- K$_2$HfH$_6$ in #189, +1% (0001) biaxial strain: HSE06 calculated lowest direct bandgap 5.246 eV
- Al4NP2Sb in P-4m2, +1.6% biaxial strain in the (110) plane: r²SCAN lowest optical phonon frequency at Γ (imaginary shown as negative) 73.64 cm-1
- TaNbV$_3$ in #8, under 12 GPa: r²SCAN (remark: without LO-TO splitting) highest-frequency Γ mode without LO–TO splitting 250 cm-1
- La$_4$Y$_2$O$_9$ in #156: PBEsol calculated band gap 3.8 eV
- LaCr$_2$Si$_2$C in #123: r²SCAN+rVV10 average DOS within approximately ±0.2 eV of the Fermi level 0.561 states/eV per atom
- Cd$_5$Cu in #123: HSE06 (remark: doubtful: it relaxed to a cell whose proportions differ from the given one's by over 8%) lowest optical phonon frequency at Γ (imaginary shown as negative) 35.36 cm-1
- AlPSe4 in I-4: TASK electron band mass 0.72 m_e
- VHfNbC$_3$ in #164: PBEsol elastic stiffness coefficient c$_{33}$ 524.7 GPa, elastic stiffness coefficient c$_{44}$ 231.8 GPa, Poisson's ratio (Voigt–Reuss–Hill average) 0.214, speed of sound (longitudinal, polycrystalline) 7.803 km s⁻¹, aggregate shear-wave velocity V$_S$ 4.708 km s⁻¹, elastic Debye temperature θ$_D$ 704.8 K
- Cd2Zn3S2Te3 in R3m, at 1 GPa: PBEsol (remark: doubtful: the gap is so narrow that the bands may be crossed or inverted) calculated band gap 0.0 eV
- ordered Si$_{0.75}$Ge$_{0.25}$N in #6: PBEsol formation enthalpy -0.7 eV atom⁻¹
- Y$_2$Ni$_2$Ga in #71, ε$_{biax}$ = +1.5% in the (001) plane, all other strains zero: HSE06 average DOS within approximately ±0.2 eV of the Fermi level 0.458 states/eV per atom, E$_{strain}$ 5.770 meV/atom, direction-averaged in-plane stress σ$_{ip}$ (positive for tension) 3.224 GPa
- Ca$_2$CdTe$_2$S in #71: optB88-vdW formation enthalpy -1.4 eV atom⁻¹
- SnZn$_3$Te$_4$ in #215: r²SCAN calculated band gap 0.0 eV
- YPd$_2$Ga in #225: HISS (remark: without LO-TO splitting) highest-frequency Γ mode without LO–TO splitting 185 cm-1
- Ga$_3$Al$_2$As$_3$P$_2$ in #8: r²SCAN lowest optical phonon frequency at Γ (imaginary shown as negative) 74.65 cm-1
- Mn$_2$AlGe in #107: HSE06 formation enthalpy 0.8 eV atom⁻¹
- TiPdGe in #216: HSE06 atomic volume 17 Å³ per atom [measured: TiPdGe (P-62m): volume 15.52 Å³/atom (293 K, diffraction)]
- HfSnO$_4$ in #65, -3% (001) biaxial strain: HSE06 calculated lowest direct bandgap 4.371 eV
- CsLiCdSe$_2$ in #119: HSE06 a-axis length 4.409 Å, length of lattice vector c 14.92 Å, crystal density 4.697 g/cm^3, mean nearest-neighbour distance 2.901 Å, mean nearest-neighbour (NN) distance of selenium for a coordination number of 4 2.669 Å
- NaLuS$_2$ in #166: PBEsol calculated band gap 2.1 eV
- RbNaCdF$_6$ in #149, shear strain of +3% between the [11$\bar{2}$0] and [0001] directions: r²SCAN (remark: doubtful: two programs disagree under PBEsol) shortest F–neighbor distance in the first coordination shell 2.052 Å
- Heusler HfNi$_2$Ga: PET-OMAD-S (machine-learned potential) atomic volume 14 Å³ per atom [measured: volume 13.81 Å³/atom (diffraction)]
- Mg2CdNi3Zn2 in Immm: rev-vdW-DF2 (remark: doubtful: it includes the strain energy of another functional's geometry) formation enthalpy -0.1 eV atom⁻¹
- TiAuAl in #107: PBEsol orientation-averaged ρλ product 13.17 10⁻¹⁶ Ω m², ρλ perpendicular to the c-axis 13.78 10⁻¹⁶ Ω m², c-axis resistivity scaling figure of merit (ρ$_{0λ}$) 12.11 10⁻¹⁶ Ω m², Poisson's ratio (Voigt–Reuss–Hill average) 0.311, speed of sound (longitudinal, polycrystalline) 4.863 km s⁻¹, aggregate shear-wave velocity V$_S$ 2.549 km s⁻¹